| Crystal | Symmetry | System | Theory | Ionization energy [eV] | experiment |
|---|---|---|---|---|---|
| GaBN2 | P3m1 | (11-20) face, 4.3-Å-thick slab | mTASK | 5.1 | - |
| YScTe3 | P2_1/m | (010) face, 6.3-Å-thick slab | DFT-PBEsol | 5.1 | - |
| ordered BaAgAs0.5Sb0.5 | P-6m2 | (11-20) face, 9.4-Å-thick slab | SG4 | 3.4 | - |
| Ga3Al2N3P2 | R3m | (11-20) face, 5.1-Å-thick slab | r2SCAN+SOC | 5.3 | - |
| Cs2AgVS4 | Fddd | (010) face, 10.5-Å-thick slab | HISS | 5.3 | - |
| Ca2CdAsBi | Cmc21 | (100) surface, 6.7 Å film | DFT (r2SCAN) | 4.1 | - |
| chalcopyrite ZnSnN2 | - | (110) face, 10.0-Å-thick slab | DFT-PBEsol | 5.4 | - |
| Tl4ZrTe4 | C2/m | (110) face, 12.1-Å-thick slab | hybrid DFT (HSE06) | 4.8 | - |
| Sr5CaO6 | C2/m | (010) surface, 5.4 Å film | DFT-PBEsol | 2.8 | - |
| ZrSSe | Pnma | (010) face, 5.8-Å-thick slab | DFT (r2SCAN) | 5.2 | - |
| ordered In0.6Ga0.4As0.8Sb0.2 | Cm | (010) face, 8.5-Å-thick slab | HISS | 5.5 | - |
| ordered CuIn0.5Al0.5Te2 | I-4 | (100) face, 15.2-Å-thick slab | HISS+SOC | 5.3 | - |
| BiInSe3 | Pnma | (010) face, 4.1-Å-thick slab | DFT (r2SCAN) | 6.2 | - |
| Cs2KI3 | P-3m1 | (10-10) surface, 13.6 Å film | EV93 | 5.0 | - |
| CuBiO2 | C2/m | (010) face, 3.6-Å-thick slab | DFT (r2SCAN) | 4.9 | - |
| CdS | R3m | (11-20) surface, 4.1 Å film | r2SCAN+D3(BJ)-ATM | 6.3 | CdS (P63mc): ionisation energy = 7.26 eV (photoemission) |
| monoclinic HfO2 | - | (110) face, 3.6-Å-thick slab | DFT-PBEsol | 6.6 | - |
| ordered AlP0.2Sb0.8 | I-4 | (100) face, 19.0-Å-thick slab | DFT (r2SCAN) | 4.9 | - |
| SnPt2Se6 | - | sheet | revTPSS | 5.9 | - |
| ordered In0.5Ga0.5BAs2 | P1 | (010) face, 5.5-Å-thick slab | BEEF-vdW | 5.3 | - |
| MgZrN2 | Pnma | (100) face, 9.6-Å-thick slab | DFT (LDA) | 4.6 | - |
| SrO4Cl2 | Ccce | sheet, 2-layer | PBEsol+D3 | 4.7 | - |
| ScBiO4 | P2/c | (001) face, 10.6-Å-thick slab | rVV10 | 7.0 | - |
| ZrTa2SiC4 | P3m1 | (11-20) face, 6.7-Å-thick slab | DFT (r2SCAN) | 3.9 | - |
| CuZrF6 | C2/m | (001) face, 12.4-Å-thick slab | hybrid DFT (HSE06) | 10.3 | - |
| HCoOCl | P63mc | (11-20) surface, 8.2 Å film | HISS | 8.4 | - |
| InGa2As2Sb | I-4m2 | (100) face, 4.2-Å-thick slab | DFT-PBEsol | 4.9 | - |
| InP | - | (100) film, thickness ≈ 14 Å | DFT (LDA) | 5.5 | - |
| PtS2 | R-3m | sheet, 3-layer | rev-vdW-DF2 | 5.8 | - |
| CsLiPbSe2 | - | (001) film, ≈10-Å-thick layer with the outermost Cs substituted by K, indices in the ordered crystal's lattice basis | DFT-PBEsol | 4.1 | - |
| LaCrS3 | Pnma | (001) face, 6.5-Å-thick slab | DFT-PBEsol | 4.5 | - |
| 2H-BaNiO3 | P6_3/mmc | (11-20) face, 11.2-Å-thick slab | r2SCAN+rVV10 | 5.1 | - |